Simulation summary

At the rigid-ion Morse (force field) level, Ba₂O₆SnZr (P4/mmm, No. 123) ((001)-plane biaxial strain: +2.4%) shows an energy relative to the unstrained cell of 17.14 meV/atom and a mean in-plane stress, positive in tension of 7.488 GPa.
At the RPBE level, ordered Hf₀.₅Zr₀.₅Se₂ (P4/mmm, No. 123) (remark: doubtful) shows a density of states within about 0.2 eV of the Fermi level of 0.305 states/eV per atom.
According to PBEsol, FeMnPt₆ (P4/mmm, No. 123) has a magnetic moment of 1.1 μB/atom.
At the r2SCAN+D3(BJ) level, TaWS2Se2 (P3m1) (+1.2% biaxial strain in the (0001) plane) shows a volume of 20 Å³/atom.
According to revPBE, AlFeNi₂ (P4/mmm, No. 123) (uniaxial strain ε = +3% along [001]) has a magnetic moment of 0.9 μB/atom.
At the PBE level, Cr₃KO₈ (C2/m, No. 12) (uniaxial strain ε = +1% along [001]) shows a magnetic moment of 0.2 μB/atom.
At the PET-OMat-S (machine-learned potential) level, Al8As7Sb (Pmm2) shows a formation energy of -0.4 eV/atom.
According to PBE, lead metastannate (Amm2, No. 38) has a theoretical band gap of 1.3 eV. Measurements on PbSnO3 (Fd-3m) find a band gap of 2.8 eV (powder, UV-vis diffuse reflectance).
At the PBE level, Cu2TlTe2 (I4/mmm) (-0.5% biaxial strain in the (001) plane) shows a strain normal to the (001) plane of 0.469 %.
According to PBE+U, BaMnO₅Sr₂ (I4/mcm, No. 140) has a lattice constant a of 7.015 Å and a lattice constant c of 11.64 Å.
According to PET-OMAD-S (machine-learned potential), ordered W₀.₃₇₅Mo₀.₆₂₅N (C2/m, No. 12) (remark: doubtful: the cells may differ in a second way, such as a distortion that only some of them made, so their differences needn't come from the stated change; without LO-TO splitting) has a highest zone-center phonon of 629 cm-1.
According to LDA, Ba2GeTe3 (P-3m1) (remark: doubtful) has a hole mass (harmonic mean over directions) of 1.981 m_e.